Simulation summary

## zirconium silicate [#216]
r2SCAN results
formation energy: -3.2 eV per atom
experiment: ZrSiO4 (zircon, I41/amd): formation enthalpy = -2033.4 kJ/mol (298 K)

## epsilon-titanium hydride [#139], +1.6% biaxial strain in the (001) plane
vdW-DF2 results
volume per atom: 8 Å³/atom
experiment: unstrained TiH2 (I4/mmm): volume = 7.25 Å³/atom (diffraction)

## yttrium niobate [#65], at 1.5 GPa
mBJ results
calculated smallest valence-to-conduction band gap at the same k-point: 3.388 eV
experiment: YNbO4 (C2/c) at ambient pressure: optical gap = 4.1 eV (absorbance spectrum)

## CoMn3Te4 [C2/m]
r2SCAN results
DOS at the Fermi level: 0.537 states/eV per atom
spin polarisation near the Fermi level: 39.89 %
maximum local spin moment: 4.162 μB